Calculated properties

delafossite ScAgO2 [R-3m, #166]; r2SCAN; calculated electronic band gap: 2.5 eV; vs lab value: optical gap 3.8 eV (powder, diffuse reflectance)